Benchmark for GdSb (Fm-3m)

Volume: experiment: 30.04 Å³/atom (diffraction) | calculated: r2SCAN+rVV10 30.31 Å³/atom; MACE-MPA-0 (machine-learned potential) 30.84 Å³/atom; DFT (LDA) 28.65 Å³/atom; DFT (r2SCAN) 30.77 Å³/atom
Lattice constant a: experiment: 6.217 Å (NaCl type); 6.219 Å (rocksalt); 6.21 Å (rock salt, quoted from earlier literature) | calculated: DFT (LDA) 6.119 Å; DFT-PBEsol 6.171 Å
Formation energy: experiment: -240.1 kJ/mol, or -1.244 eV/atom (formation enthalpy, powder, 300 K, calorimetry); -65.5 kcal/mol, or -1.42 eV/atom (formation enthalpy, NaCl type); -262 kJ/mol, or -1.36 eV/atom (formation enthalpy, 300 K) | calculated: DFT (r2SCAN) -1.351 eV/atom; r2SCAN+rVV10 -1.355 eV/atom